Computed values

* triclinic C28H26Mn2N4O10(110) [P-1], H-terminated, with MnCH beneath: r²SCAN+rVV10 moment within spheres of topmost atoms (Mn) 4.04 μB
* triclinic InGa3O6 (indium gallium oxide) [P-1], silicon atom occupying a gallium lattice site, atomic position 2i: 0.11, 0.17, 0.71: r²SCAN with HSE06 band edges transition level above valence band (+1/0) 3.73 eV, transition level below conduction band (+1/0) 0.03 eV
* hexagonal barium nonahydridorhenate(11-24) [P6_3/mmc], terminated by a half layer of H, with H, a half layer of H, a half layer of H and BaReH beneath, from the bulk band edges: DFT-HSE06 electron affinity 2.34 eV
* CaAl2Si2-type BaMg2As2(0001) [P-3m1], terminated by a half layer of Ba, with As beneath: r²SCAN+rVV10 (remark: The ionisation energy lies outside the usual range, so it may be wrong) outer atoms move out from slab middle (Ba) -0.43 Å
* monoclinic CsTa(PO4)2(101) [C2/m], O-terminated, with O and 2 O beneath: DFT-r2SCAN filled surface states above valence top 1.06 eV, tensile surface stress averaged over directions 1.0 N/m
* hexagonal YRu3Si2 (yttrium ruthenium silicide) [P6/mmm], (11-21) face, terminated by a half layer of Ru, with YRu2Si2 beneath: DFT-r2SCAN moment within spheres of topmost atoms (Ru) 0.94 μB
* orthorhombic perovskite calcium zirconate: DFT-r2SCAN formation energy -3.60 eV per atom [experimental value: formation enthalpy -1776 kJ/mol (powder, 298.15 K, hydrofluoric acid solution calorimetry)]
* 4H-silicon carbide, gallium hopping between interstitial positions, +3 charge state: CCSD(T) embedded in RPA+ (remark: this method missed its lab check) migration barrier (within the (0 0 1) plane) 1.65 eV
* cubic zinc telluride, hafnium atom occupying a zinc lattice site: r²SCAN+rVV10 with HSE06 band edges emission width at 300 K (electron capture at charge +2) 0.21 eV
* Sr2Bi2O7 [Imma], W on Bi's site, site 4d at 0.25 0.25 0.75: DD-RSH-CAM (remark: further charges may be stable) transition level above valence band (+1/0) 2.64 eV, transition level below conduction band (+1/0) 0.01 eV
* AgH3C5O3S [P-1], Ag migration by the vacancy mechanism, charge: 1, path: the easiest: HSE06 on a learned potential's paths migration barrier 0.71 eV
* monoclinic BaCoF4 (barium cobalt fluoride) [Cc]: r²SCAN+U formation energy -3.29 eV per atom